Calculated properties

| Compound | Symmetry | System | measured | Theory | Remark | Result |
|---|---|---|---|---|---|---|
| rhombohedral HgCd2O3 | R-3m | - | - | r2SCANh | - | calculated smallest direct band-gap energy E_g,dir 1.40 eV; mass density 8.75 g/cm^3; energy above the lowest-energy combination of other phases 8 meV atom⁻¹ |
| AgAlSiSe4 | I-4 | - | - | HSE06 | - | calculated smallest direct band-gap energy E_g,dir 2.25 eV |
| orthorhombic Pb3ZrTi2O9 | Pmm2 | zirconium-site gallium | - | r2SCAN, against HSE06's band edges | - | acceptor level position above E_v 0.33 eV; min(E_T − E_V, E_C − E_T) for the deepest defect level 0.33 eV; defect-related photoluminescence (PL) peak energy 2.00 eV; classical capture barrier 0.95 eV |
| monoclinic Ba2Sr(BO3)2 | C2/m | - | - | an estimate of Eu²⁺'s light (r2SCAN+U ΔSCF and a learned potential's force constants) | - | estimated Stokes shift of the Eu²⁺ emission 0.54 eV; estimated Eu²⁺ emission bandwidth at 300 K 322 meV |
| (100)-oriented tetragonal SrAu2Ga2 surface | P4/nmm | - | - | r2SCAN | - | work function Φ 3.82 eV |
| La6Rh3Au | Amm2 | (122) surface | - | r2SCAN | - | surface formation energy 0.76 J m-2 |
| Pb3Se4 | R-3m | - | - | r2SCAN+rVV10 | - | heat of formation -0.43 eV per atom |
| tetragonal La4SnBi2 | I-42d | - | - | r2SCAN+rVV10 | - | net magnetization 0.26 μB/atom |
| (10-11)-oriented trigonal K3I2Br surface | P-3m1 | - | - | r2SCAN+rVV10 | - | surface formation energy 0.25 J m-2 |
| chalcopyrite CuGaTe2 | I-42d | (110) surface | - | r2SCAN | - | surface formation energy 0.37 J m-2 |
| (100)-oriented monoclinic V4W5Mo2 surface | C2/m | slab: large | - | the study of adsorption in BEEF-vdW (on RPBE's structures) | - | BEEF-vdW ensemble spread in ΔE_ads(H2O) 0.21 eV; BEEF-vdW ensemble spread in ΔE_ads(NH3) 0.18 eV; spread of the binding energy difference between adsorbed H2O and NH3 across the BEEF-vdW ensemble 0.04 eV |
| Y2PbS | I41/amd | - | - | r2SCAN | - | compression modulus 69 GPa |
| InTi3N2 | P63/mmc | (10-10) surface | - | r2SCAN | on (10−10), with the saddle 0.35 eV below the gas | activation barrier E_a for dissociative adsorption of H2O(g) calculated with the r2SCAN functional 0.00 eV |
| CsIn2Br3 | Cmcm | - | - | r2SCAN+rVV10 | - | average volume per atom 35.9 Å3/atom |
| (0001)-oriented rhombohedral Mg4Rh3Ag surface | R-3m | - | - | the study of adsorption in BEEF-vdW (on RPBE's structures) | - | standard deviation of the oxygen adsorption energy over the BEEF-vdW ensemble 0.36 eV; BEEF-vdW ensemble spread in ΔE_ads(OOH) 0.33 eV; BEEF-vdW ensemble uncertainty in the adsorption energy difference between O and OOH 0.19 eV |
| In11TiW12O48 | Cmmm | - | - | r2SCAN+U | - | compression modulus 216 GPa |
| Bi2S6O21 | P-1 | - | - | r2SCAN | - | mass density 4.01 g/cm^3; energy above the lowest-energy combination of other phases -37 meV atom⁻¹; E_coh per atom 4.19 eV per atom |
| pyrite-type copper diselenide | - | - | CuSe2 (phase not stated): formation enthalpy -41.2 kJ/mol (298 K) | r2SCAN | - | heat of formation -0.13 eV per atom |
| monoclinic Ta5W11 | Pm | - | - | r2SCAN+rVV10 | 64% if the elements aren't told apart | Wulff area fraction of the main facet family 21 % |
| (211)-oriented cubic CrGa4 surface | Im-3m | no spin | - | r2SCAN | - | surface formation energy 1.63 J m-2 |
| trigonal InGeSe3 | P-31m | - | - | the study of doping limits (r2SCAN+rVV10, against HSE06's band edges) | - | n-type doping limit below the conduction band minimum -0.42 eV; p-type doping limit relative to the valence band maximum 0.13 eV |
| orthorhombic Rb2Zn5As4 | Cmcm | - | volume 22.12 Å³/atom (173 K, diffraction) | r2SCANh | - | average volume per atom 22.0 Å3/atom |
| rhombohedral KAuCd2 | R3m | neutral missing cadmium atom | - | r2SCAN | - | vacancy-induced Δμ_tot 0.00 μ_B |
| orthorhombic MoPt3Si4 | Pnma | dilute Zr impurity | - | r2SCAN | - | zirconium heat of solution -1.00 eV; dissolution energy of zirconium at saturation 1.33 eV; misfit volume of Zr 7.5 Å³ |